Calculated properties

crystal; space group; system; functional; remark; result; observed
Zr3Co8In; No. 156; (0001) facet; RPBE; -; "RPBE adsorption energy of H -0.60 eV; RPBE adsorption energy of S -2.25 eV; ΔE_H* − ΔE_S* (RPBE) 1.65 eV"; -
LuMgCuAs2; No. 156; -; r²SCAN+rVV10; -; formation energy per atom -0.9 eV/atom; -
Ni5O8; No. 166; (01-12) facet; r²SCAN+U+rVV10; may be polar; surface energy 1.4 J m⁻²; -
Hf5Te4; No. 87; -; r²SCAN; -; "shear modulus 37 GPa; E 98 GPa"; -
CoNb4Te4; No. 55; -; r²SCAN+rVV10; -; volume per atom 26 Å3/atom; -
DyClF2; No. 11; -; optB86b-vdW; -; "D_calc 6.27 g/cm³; formation energy with respect to competing phases -10 meV per atom"; -
Al2GeTe; No. 122; (101) facet; r²SCAN+rVV10; may be polar; surface energy 0.9 J m⁻²; -
LuScN2; No. 166; -; DD-RSH-CAM with spin-orbit coupling; -; theoretical band gap 0.8 eV; -
Mg3Te2Se; Cc; interstitial O; r²SCAN+rVV10; -; "interstitial oxygen binding energy 1.29 eV; change in cell volume induced by one extra oxygen atom 3.1 Å3; change in total magnetic moment of the cell on adding one O atom 0.00 μ_B"; -
SrCa(CO3)2; No. 26; (101) facet; r²SCAN; -; surface energy 0.8 J m⁻²; -
V2Mn4Al3; No. 139; -; r²SCAN; -; average formation energy E_f for a vacancy set 1.07 eV; -
PbZrF6; No. 12; -; r²SCAN; -; "shear modulus 23 GPa; E 58 GPa"; -
alpha-SrSiO3; No. 15; -; derived from the study of a defect (r²SCAN, against HSE06's band edges), and from the study of self-trapping (r²SCAN, with the carrier's self-interaction removed); -; energy cost of replacing a hole with a proton -1.19 eV; -
CaRhIn2; Pnma; -; r²SCAN; -; volume per atom 22 Å3/atom; -
Zr4BN3; No. 166; (01-18) facet, slab: large; r²SCAN; -; DFT-r2SCAN CO adsorption energy -2.129 eV; -
Ag32Sn7RuSe32; No. 8; -; r²SCAN+rVV10; -; volume per atom 24 Å3/atom; -
AgHg8Cd7Se8S8; No. 1; -; r²SCAN+rVV10; -; B_0 57 GPa; -
SrSmGa3O7; No. 35; (111) facet; r²SCAN; -; surface energy 1.2 J m⁻²; -
Nb4CrSi3; No. 140; (321) facet; r²SCAN; on (321), next to Nb; E_FS(H2O dissociation, adjacent fragments, r²SCAN) -2.97 eV; -
Tb3GaO6; No. 36; -; HSE06; 4f levels left out; theoretical minimum direct energy gap 5.48 eV; -
Tl24Zn7SnCl40; No. 119; (100) facet; r²SCAN; perhaps lowered by a distortion; surface energy 0.2 J m⁻²; -
Ba4In2Te2S5; No. 127; (211) facet; r²SCAN; -; surface energy 0.5 J m⁻²; -
LiNiCoS4; No. 74; non-spin-polarized; r²SCAN; -; B_0 85 GPa; -
LaTaO4; No. 36; -; r²SCAN; -; magnetization M 0.0 μB per atom; -
HgBeTe2; No. 122; (102) facet; r²SCAN; -; surface energy 0.3 J m⁻²; -
CdGaPS; R3m; -; r²SCAN; -; magnetization M 0.0 μB per atom; -
GaTi2F9; No. 164; -; r²SCAN; -; "D_calc 3.20 g/cm³; formation energy with respect to competing phases 21 meV per atom; cohesion energy 5.06 eV/atom"; -
Mn15Ni16Sn; No. 225; -; r²SCAN; -; magnetization M 2.3 μB per atom; -
monoclinic GeP; -; -; HSE06; -; theoretical band gap 1.5 eV; band gap 0.9 eV
K3TlPr4Te8; No. 166; -; r²SCAN+rVV10; -; volume per atom 37 Å3/atom; -
Zr2Zn3Ga; No. 69; -; r²SCAN; -; B_0 118 GPa; -
GeO2; No. 162; -; r²SCAN; -; formation energy per atom -1.7 eV/atom; GeO2 (phase not stated): formation enthalpy -580 kJ/mol (298 K)